Calculated properties

tetragonal EuBi$_3$ [P4/mmm] (-0.75% biaxial strain in the (001) plane) was studied in PBEsol (remark: doubtful: the k-mesh, or the interpolation on it, may be too coarse), where its energy relative to the unstrained cell equals 0.324 meV/atom and its mean in-plane stress, positive in tension equals -0.315 GPa. Within PBE, trigonal ordered GaP$_{0.5}$As$_{0.5}$ [P3m1] is found to have a calculated band gap of 0.70 eV. When GaP0.5As0.5 (alloy, F-43m) is measured, the band gap is 2.0 eV (300 K). Within PBE, orthorhombic Sn$_4$Ge$_2$HfSiO$_{16}$ [Fmmm] is found to have a calculated band gap of 1.08 eV. Within PBE, orthorhombic Mg$_2$CuO$_3$ [Immm] (+1.6% uniaxial strain along [010], other dimensions held) is found to have a density of states within about 0.2 eV of the Fermi level of 0.468 states/eV per atom, a spin polarisation near the Fermi level of -79.70 %, a largest spin moment on one atom of 0.590 μB, an energy relative to the unstrained cell of 1.337 meV/atom and a uniaxial stress, positive in tension of 3.454 GPa. An atomically thin sheet of CdBr$_2$ was studied in TPSS, where its mean electron effective mass equals 0.50 m_e. tetragonal Ni$_{11}$Ge$_2$Se$_4$ [P4mm] (+1.2% biaxial strain in the (001) plane) was studied in rev-vdW-DF2, where its volume equals 14.0 Å³/atom. Within PBEsol, rhombohedral CdPtH$_6$ [R$\bar{3}$] (at 1.5 GPa) (remark: doubtful) is found to have a hole mass (harmonic mean over directions) of 0.397 m_e. orthorhombic Ru$_2$P [Pnma] (-1% biaxial strain in the (001) plane) was studied in PBEsol, where its lattice constant a equals 5.767 Å, its lattice constant b equals 3.798 Å, its lattice constant c equals 7.011 Å, its density equals 10.08 g/cm³, its mean distance to the nearest neighbour equals 2.279 Å and its shortest distance from Ru to its first shell of neighbours equals 2.263 Å. In experiments on Ru2P (Pnma), a = 5.902, b = 3.859, c = 6.896 Å (diffraction, on the paper's own axes). In experiments on unstrained Ru2P (Pnma), the density is 9.855 g/cm³ (x-ray). orthorhombic MoTaSi$_2$ [Pmm2] (at 2.5 GPa) was studied in optB88-vdW, where its density of states within about 0.4 eV of the Fermi level equals 0.566 states/eV per atom. Within PET-MAD-S 1.6 (machine-learned potential), tetragonal GaAl$_2$Sb$_3$ [I$\bar{4}$m2] is found to have a bulk modulus of 50 GPa. Within r2SCAN, hexagonal WMoS$_2$Se$_2$ [P$\bar{6}$m2] is found to have a calculated band gap of 0.61 eV. In experiments on WMoS2Se2 (alloy, P63/mmc), the optical gap is 1.74 eV (nanostructure, UV-Vis absorbance). Within r2SCAN, tetragonal W$_3$P [I$\bar{4}$2m] is found to have a formation energy of -0.11 eV/atom.